First-principles data

1. AgCdAlTe3 (space group Cm), +0.8% biaxial strain in the (001) plane: PBEsol total energy per atom referenced to zero strain 0.665 meV per atom, avg. in-plane stress (+ = tension) 0.456 GPa
2. MgMnBr6 (space group P312): HSE06 net magnetization 0.38 μB per atom
3. MnRhAs (space group P-62m), spins parallel: r²SCAN electronic density of states near the Fermi level (within about 0.2 eV) 0.621 states/eV per atom, spin polarization around the Fermi energy -24.82 %, largest local spin magnetic moment μ_spin 3.945 Bohr magnetons; vs experiment: MnRhAs (hexagonal Fe2P-type, P-62m): ordered moment 3.55 μB (for Mn, 6 K, neutron diffraction)
4. Pd3InSn2 (space group P6_3/mmc): PBEsol electronic density of states near the Fermi level (within about 0.4 eV) 0.513 states/eV per atom
5. HfTiSe2Te2 (space group P3m1): HSE06+D3(BJ) theoretical band gap Eg 0.00 eV
6. Sn3SiS4Se4 (space group P2/m): r²SCAN+D3(BJ) (remark: doubtful) harmonic mean of the directional hole effective masses 0.512 mₑ
7. In4AsSb3 (space group R3m): r²SCAN mean atomic volume 33.5 Å³/atom
8. YHf4Mn5 (space group P4/mmm): PET-OMat-S (machine-learned potential) bulk modulus 92 GPa
9. Rb4KH5 (space group R-3m): HSE06 formation enthalpy -0.19 eV/atom
10. C4H16B5NO11 (space group P1), -0.75% biaxial strain in the (001) plane: r²SCAN+rVV10 (remark: doubtful: the cell isn't fully relaxed) mean atomic volume 9.0 Å³/atom; vs experiment: unstrained C4H16B5NO11 (P1): volume 9.50 Å³/atom (120 K, diffraction)
11. CeVO4 (space group C2/c), on the lattice of CeNbO4: PBEsol largest local spin magnetic moment μ_spin 0.722 Bohr magnetons
12. MnRu2Ga (space group R-3m): HSE06 electronic density of states near the Fermi level (within about 0.4 eV) 0.492 states/eV per atom, largest local spin magnetic moment μ_spin 3.699 Bohr magnetons